BaHgSn (P63/mmc): theory against experiment

Lattice constant a: calculated: r2SCAN 4.949 Å | measured: 4.862 Å (diffraction)
Lattice constant c: calculated: r2SCAN 9.676 Å | measured: 9.721 Å (diffraction)
Volume: calculated: SG4 32.39 Å³/atom; r²SCAN+rVV10 33.37 Å³/atom; PBE 34.91 Å³/atom; PBEsol 32.58 Å³/atom; SevenNet-0 (machine-learned potential) 34.85 Å³/atom; r2SCAN 34.23 Å³/atom | measured: 33.17 Å³/atom (diffraction)